Computed values

At the r²SCAN level, Ge4 W3 (I4/mmm) shows a bulk modulus of 207 GPa.
When In2S3 (γ, P-3m1) is measured, the optical gap is 1.44 eV (300 K, Sb-doped, absorption). At the DFT-LDA level, γ-In<sub>2</sub>S<sub>3</sub> (P-3m1) (at the lattice parameters of Y<sub>2</sub>S<sub>3</sub>) shows a calculated E<sub>gap</sub> of 0.00 eV.
According to r²SCAN, N1 P1 Y10 (P2/m) has an E<sub>form</sub> of -0.55 eV/atom.
At the MN15 level, Ca2 Ga2 O5 (Fmmm) shows a calculated E<sub>gap</sub> of 5.97 eV.
According to r²SCAN, Cd2 F6 Sr1 (P-31m) (remark: without LO-TO splitting) has a highest phonon wavenumber at q = 0 (without LO–TO splitting) of 412 1/cm.
According to HSE, Li4Cl3Br (Pm-3m) has an average volume per atom of 17.7 Å3/atom.
Experiment gives Ag1 Y1 (Pm-3m) a formation enthalpy of -53.6 kJ/mol. According to optB88-vdW, Ag1 Y1 (Cmcm) has an E<sub>form</sub> of -0.36 eV/atom.
At the WC level, Lu1 Na1 O6 P2 (R3) shows an average volume per atom of 13.4 Å3/atom.